First-principles data

Au$_3$GeSn$_4$Sr$_2$ (C222) / HSE06 / density of states N(E) averaged over approximately E$_F$ ± 0.4 eV: 0.295 states/eV per atom
YZn$_6$Zr$_5$ (Immm), Va$_{Zr}$ (q = 0) (site 1 of 3), 24-atom supercell / r2SCAN+SOC / density of states N(E) averaged over approximately E$_F$ ± 0.4 eV: 0.756 states/eV per atom
OZr$_3$ (P6$_3$22), Re$_{Zr}$, 1 of 18 replaced / LDA / density of states N(E) averaged over approximately E$_F$ ± 0.4 eV: 0.700 states/eV per atom
Co3Ni4Al7 (P4mm) / r²SCAN (remark: doubtful: a missing or small moment may come from starting with too little spin, or none) / density of states N(E) averaged over approximately E$_F$ ± 0.4 eV: 0.468 states/eV per atom
AlHfRh (Pnma) / HSE06 / density of states N(E) averaged over approximately E$_F$ ± 0.4 eV: 0.353 states/eV per atom
NNbTa (P-3m1), Nb$_{i}$ (q = 0), 24-atom supercell / r²SCAN / density of states N(E) averaged over approximately E$_F$ ± 0.4 eV: 0.478 states/eV per atom
Ge$_4$La$_2$Pd$_3$Zn (C222), Sn$_{Ge}$ (site 2 of 3), 1 of 12 replaced / r²SCAN / density of states N(E) averaged over approximately E$_F$ ± 0.4 eV: 0.390 states/eV per atom
Ir$_2$NiZr (P4/mmm), Ag$_{Ni}$, 1 of 8 replaced / HSE06 / density of states N(E) averaged over approximately E$_F$ ± 0.4 eV: 0.595 states/eV per atom
LaPd (Pnma) / HSE06 / density of states N(E) averaged over approximately E$_F$ ± 0.4 eV: 0.588 states/eV per atom
AsIn$_4$N$_2$P (R3m) / r²SCAN / density of states N(E) averaged over approximately E$_F$ ± 0.4 eV: 0.087 states/eV per atom
Al$_3$In$_2$RhY$_3$ (P31m) / r²SCAN / density of states N(E) averaged over approximately E$_F$ ± 0.4 eV: 0.381 states/eV per atom
Ag$_3$Au (I4/mmm), Va$_{Ag}$ (q = 0) (site 1 of 2), 32-atom supercell / HSE06 / density of states N(E) averaged over approximately E$_F$ ± 0.4 eV: 0.233 states/eV per atom
ZrNi5Al4 (P4/mmm), neutral Ni vacancy (site 2 of 3), 40-atom cell / r²SCAN / density of states N(E) averaged over approximately E$_F$ ± 0.4 eV: 0.564 states/eV per atom
Ca$_2$MgNi$_4$Sb$_3$ (P-4m2), Ni$_{Sb}$ (q = 0) (4-fold site), 30-atom supercell / r2SCAN+rVV10 / density of states N(E) averaged over approximately E$_F$ ± 0.4 eV: 0.648 states/eV per atom
AlIn$_6$Mg$_5$ (Immm) / PBEsol+D3(BJ) / density of states N(E) averaged over approximately E$_F$ ± 0.4 eV: 0.408 states/eV per atom
U2N2S (P-3m1) / r²SCAN / density of states N(E) averaged over approximately E$_F$ ± 0.4 eV: 0.871 states/eV per atom / spin polarization near the Fermi level: 98.01 % / maximum site-projected spin moment: 1.583 μ_B; vs expt.: ordered moment = 1.4 μB (for U, at 4 K, by neutron diffraction)